First-principles data

PBEsol+DMFT gives SrNbNO2 (space group P4mm, No. 99) a calculated bandgap energy of 2.28 eV. In the lab, SrNbNO2 (alloy, I4/mcm) shows a band gap of 1.9 eV (optical absorption edge).